rutile SnO2(001) surface in P4_2/mnm, 8.0 Å slab / PBE / ionization energy: 6.4 eV; vs experiment: SnO2 (rutile, P42/mnm): ionisation energy 8.5 eV
monoclinic ordered Ba0.25Sr0.25Ca0.5F2 in P2/m / SCAN (remark: doubtful: it includes the strain energy of another functional's geometry) / formation energy: -4.2 eV/atom
tetragonal PbTiO3 in P4mm, Ag substituting for Pb, 25% Ag / HSE06 (remark: doubtful) / net spin moment of the cell: 0.249 μB / largest spin moment on one atom: 0.059 μB
LaOs4As12 in Im-3, Ge substituting for As, 1 in 24 / r2SCAN / lattice constant a: 8.582 Å / mean distance from the doped site to its 4 nearest neighbours: 2.557 Å / change in volume per atom: 0.201 %
rhombohedral VTiCN(11-20) surface in R3m, 8.8 Å slab / PBEsol / work function: 3.8 eV
HgBa2CuO4 in P4/mmm, neutral Hg vacancy, 32-atom cell / PBEsol / mean outward shift of the defect site's first shell of neighbours: 0.638 Å / largest shift of a host atom: 0.638 Å
YAgSe2 in P3m1, (11-20) surface, 4.1 Å film / LDA / mean distance to the nearest neighbour: 2.577 Å / distance between the film's outermost nuclei: 2.671 Å / shortest distance between two atoms: 2.528 Å
GaTe, Sb at the Te position in a sheet, 1/18 substitution / r2SCAN / electron affinity: 5.2 eV
trigonal Cd3SeTe2 in P3m1, neutral Te-site vacancy (site 2 of 4), 36-atom cell, chemical potentials of the pure elements / r2SCAN (remark: doubtful: it includes the strain energy of another functional's geometry) / formation energy: 2.4 eV
hexagonal WZrSb2Cl2 in P-6m2 / LDA / density of states within about 0.4 eV of the Fermi level: 0.431 states/eV per atom
NaLaO2 in R-3m, Hg substituting for Na, 1 in 7 / PBEsol / theoretical widest gap near the Fermi level: 2.066 eV / theoretical gap between filled and empty levels: 0.000 eV
tungstenite (WS2) in P6_3/mmc, free-standing 2D crystal, 3-layer-thick film / PBEsol / electron affinity: 4.1 eV; vs experiment: WS2 (R3m): electron affinity 3.62 eV (film, 1 layer, inverse photoemission with UPS)
monoclinic ordered Si0.5Ge0.25Sn0.25 in Cm, neutral Si-on-Sn antisite defect (site 2 of 3), 36-atom host supercell / PBEsol / theoretical gap between filled and empty levels: 0.066 eV
orthorhombic ordered Mg0.5Zn0.5O(100) surface in Pmn2_1, 8.3 Å slab / PBE0@PBE / theoretical band gap: 4.6 eV; vs experiment: Mg0.5Zn0.5O (alloy, P63mc): band gap 4.5 eV (film)
Mo6IrPt in Pm-3 / PBEsol / density of states within about 0.4 eV of the Fermi level: 1.058 states/eV per atom
h-TiAl2(100) surface, 7.9 Å slab / PBE / surface energy: 1.7 J/m2
In4Sb3P in P-43m, neutral In-on-Sb antisite, 32-atom cell, from the pure elements / LDA (remark: doubtful: it includes the strain energy of another functional's geometry) / formation energy: 1.1 eV
monoclinic TaNbO5 in Pm, Mo at the Nb position, 1/4 substitution / PBE (remark: doubtful: the moment doesn't fit the electron count, so bands are partly filled on this k-mesh) / net spin moment of the cell: 0.778 μB / largest spin moment on one atom: 0.347 μB
orthorhombic ordered Ta0.5Nb0.5WO4 in Cmm2 / SevenNet-l3i5 (machine-learned potential) (remark: doubtful: it relaxed to a cell whose proportions differ from the given one's by over 8%) / transverse speed of sound in a polycrystal: 2.790 km/s / elastic Debye temperature: 401.1 K
WMoSi4 in P21/m, (010) surface, 4.6 Å film / PBE / work function: 4.4 eV
β-InSe, free-standing 2D crystal, 2-layer-thick film / LDA / theoretical smallest direct gap: 1.118 eV; vs experiment: bulk InSe (P63/mmc): band gap 1.27 eV (300 K, optical absorption)
WZ InP / HSE06@PBE / theoretical band gap: 1.1 eV; vs experiment: InP (P63mc): band gap 1.42 eV (nanostructure, 300 K, photoluminescence)
monoclinic ordered Sn0.5Ge0.5S(010) surface in Cm, 7.8 Å slab / revPBE / electron affinity: 3.6 eV
Ba2OS in R-3m, (11-20) surface, 8.3 Å film / optB86b-vdW / electron affinity: 2.0 eV